| formula | space group | system | theory | result | experiment |
|---|---|---|---|---|---|
| orthorhombic Pb3Br2ClF3 | Cmme, #67 | without spin polarization | DFT (r2SCAN) | bulk modulus B 42 GPa | - |
| monoclinic AuI2Br | P2_1/c, #14 | - | r2SCAN+D4 | E_latt 145.3 kJ/mol | - |
| spinel Ni2LiO4 | - | - | DFT (r2SCAN) | mean atomic volume 9.2 Å3/atom | - |
| tetragonal CrNaRb2F5 | P4/mmm, #123 | - | r2SCAN+U+rVV10 | maximum local magnetic moment 2.86 Bohr magnetons; magnetization 0.00 T; ferromagnetic stabilization energy relative to the lowest competing magnetic order -37 meV per magnetic atom | - |
| SrPbBr4 | P-1 | - | hybrid DFT (HSE06) | theoretical minimum direct energy gap 4.60 eV | - |
| tetragonal Ni2La2BaO7 | I4/mmm, #139 | - | r2SCAN+rVV10 | theoretical density 7.07 g/cm^3; formation energy ΔEcp relative to the most competing phases 6 meV/atom; cohesive energy Ec 5.99 eV/atom; density of states at the Fermi level 0.09 per eV per atom | - |
| matlockite lead chloride fluoride | - | - | hybrid DFT (HSE06) | theoretical band gap Eg 4.52 eV | band gap = 5.2 eV (single crystal, reflection spectroscopy) |
| triclinic CaSrSi2N4 | P-1, #2 | - | DFT (r2SCAN) | mean atomic volume 13.3 Å3/atom | - |